r²SCAN+rVV10 run on SnP3 (space group R-3m) (remark: doubtful: it includes the strain energy of another functional's geometry) finished: formation enthalpy = -0.04 eV per atom
DFT-HSE06 run on Rb2NaTeH (space group #123) finished: formation enthalpy = -0.66 eV per atom
SevenNet-l3i5 (machine-learned potential) run on SrAuGa2Sn (space group #44) finished: formation enthalpy = -0.52 eV per atom
WC run on ScMn5 (space group #216) (remark: not the ground state; doubtful: it includes the strain energy of another functional's geometry) finished: formation enthalpy = 0.59 eV per atom
DFT-r2SCAN run on ordered Ta0.25Nb0.75AsP (space group #1) finished: formation enthalpy = -0.67 eV per atom
PET-OMAD-S (machine-learned potential) run on ordered In0.5Ga0.5P0.5As0.5 (space group #17) finished: formation enthalpy = -0.25 eV per atom
DFT (LDA) run on tetragonal perovskite strontium hafnium oxide (remark: doubtful: it includes the strain energy of another functional's geometry) finished: formation enthalpy = -3.80 eV per atom; vs lab value: SrHfO3 (monoclinic): formation enthalpy -1827 kJ/mol
DFT-r2SCAN run on CdInAsS (space group #160) finished: formation enthalpy = -0.58 eV per atom
DFT-PBEsol run on HfAgCu (space group #129) finished: formation enthalpy = -0.07 eV per atom
DFT-HSE06 run on CdAl4O7 (space group #15) finished: formation enthalpy = -2.80 eV per atom
PET-MAD-S 1.6+D3(BJ) (machine-learned potential) run on LaSc2F3At6 (space group Cm) finished: formation enthalpy = -2.26 eV per atom
DFT-PBEsol run on MoPt2 (space group #139) finished: formation enthalpy = -0.23 eV per atom
DFT-r2SCAN run on ordered CaZn1.5Cd0.5Se2Te (space group #1) finished: formation enthalpy = -1.10 eV per atom
PET-OMAD-S (machine-learned potential) run on rocksalt gallium(III) phosphide (space group #225) finished: formation enthalpy = -0.06 eV per atom; vs lab value: GaP (F-43m): formation enthalpy -103 kJ/mol (from red phosphorus, at 298 K, by solution calorimetry in liquid tin)
DFT-HSE06 run on ZrNbGa4 (space group #216) finished: formation enthalpy = -0.38 eV per atom
optB86b-vdW run on ordered NaSbS0.5TeSe0.5 (space group #1) (remark: doubtful: it includes the strain energy of another functional's geometry) finished: formation enthalpy = -0.54 eV per atom